yttrium ruthenium copper phosphide YRuCuP$_2$ (P4/nmm), no spin by r2SCAN meta-GGA -> bulk modulus 136 GPa
magnesium vanadium oxide Mg$_5$V$_3$O$_8$ (C2) by r²SCAN+U -> largest atomic magnetic moment 2.20 Bohr magnetons, saturation magnetization 0.00 T, min(E$_{non}$-FM) − E$_{FM}$ -184.2 meV per magnetic atom
GdCo2NiB2 (Cmmm) by r2SCAN meta-GGA -> volume per atom 11 Å³/atom
intermetallic ScFe$_2$Co (R-3m) by DFT (PBE) -> volume per atom 14 Å³/atom
rubidium telluride Rb$_4$Te (Pm-3m) by DFT (PBE) -> heat of formation -0.5 eV atom⁻¹
vacancy-ordered double perovskite HfCs$_2$Br$_6$ (Fm-3m) by r²SCAN+rVV10 -> heat of formation -1.9 eV atom⁻¹; vs observed: formation enthalpy = -1793 kJ/mol (298 K)
double perovskite BiNaCs$_2$Cl$_6$ by DD-r²SCANH with spin-orbit coupling -> calculated electronic band gap 5.2 eV; vs observed: optical gap = 3.42 eV (UV-vis absorption)
tetragonal LaOCl by DFT (PBE) -> net magnetic moment μ 0.0 μB/atom
CsPrS2 (P63/mmc) by DFT (PBE) -> volume per atom 32 Å³/atom
barium chromium nitride Ba$_3$Cr$_3$N$_8$ (P3m1) by r2SCAN meta-GGA -> largest atomic magnetic moment 1.67 Bohr magnetons, saturation magnetization 0.00 T, spin polarization ratio at the Fermi energy (absolute value) 100 %, min(E$_{non}$-FM) − E$_{FM}$ 35 meV per magnetic atom
LiLaMn2O6 (R32) by r2SCAN meta-GGA -> heat of formation -2.5 eV atom⁻¹
tetragonal rutile VO$_2$ by DFT (PBE) -> heat of formation -2.3 eV atom⁻¹; vs observed: formation enthalpy = -713 kJ/mol (tetragonal)
rubidium silver carbide Rb$_3$AgC$_4$ (R-3m) by r2SCAN meta-GGA -> volume per atom 28 Å³/atom
BeP$_2$O$_6$ (Ibam) by PBE0 -> heat of formation -2.4 eV atom⁻¹
neodymium tantalum oxide NdTaO$_4$ (Cmcm) by DFT (PBE) (remark: 4f moments left out) -> net magnetic moment μ 0.0 μB/atom
ThCN (C2/c) by r2SCAN meta-GGA -> calculated electronic band gap 1.8 eV
ScFeP (Pnma) by r2SCAN meta-GGA -> heat of formation -1.1 eV atom⁻¹
hollandite Mn$_4$NaO$_8$ by r2SCAN meta-GGA -> heat of formation -2.0 eV atom⁻¹
MnO2 (P-3) by r²SCAN+U (remark: the magnetic order is undecided) -> net magnetic moment μ 1.0 μB/atom
cubic Laves phase LuCo2 (Fd-3m), (111) surface by r2SCAN meta-GGA -> surface energy per unit area 1.8 J m⁻²
sodium iron oxide NaFeO$_2$ (C2/c) by r²SCAN+U -> density 4.41 g/cm³; vs observed: NaFeO2 (phase not stated): density = 4.05 g/cm³
intermetallic ReZn (R-3m) by r2SCAN meta-GGA -> volume per atom 14 Å³/atom
2H-TaTe2 (P63/mmc) by optB86b-vdW -> heat of formation -0.3 eV atom⁻¹
lead palladium oxide Pb$_3$PdO$_4$ (I4mm) by HSE06+D3 -> calculated electronic band gap 1.9 eV